DFT results

Calculations on Sc5Ir4Ag [P4/mmm] with r2SCAN yield a V/N of 17.2 Å^3/atom.
With r2SCAN+rVV10, we obtain for Th2Ga [I4/mcm] a V/N of 27.3 Å^3/atom. As measured, it has a volume of 27.75 Å³/atom (diffraction).
With r2SCAN, we obtain for VRu15 [P-6m2] (non-spin-polarized) a V/N of 13.5 Å^3/atom.
With r2SCAN, we obtain for NbW2B4 [Immm] a V/N of 9.8 Å^3/atom.
Calculations on BaEr2CoO5 [Immm] with r2SCAN+U yield a V/N of 13.5 Å^3/atom. Experimentally, it has a volume of 13.67 Å³/atom (diffraction).
With r2SCAN, we obtain for TaMo2 [I4/mmm] a V/N of 16.3 Å^3/atom.
With HSE06, we obtain for La2AgCuW4O16 [P1] a V/N of 13.8 Å^3/atom.
With r2SCAN+rVV10, we obtain for ZnInAsTe [Pmn21] a V/N of 28.1 Å^3/atom.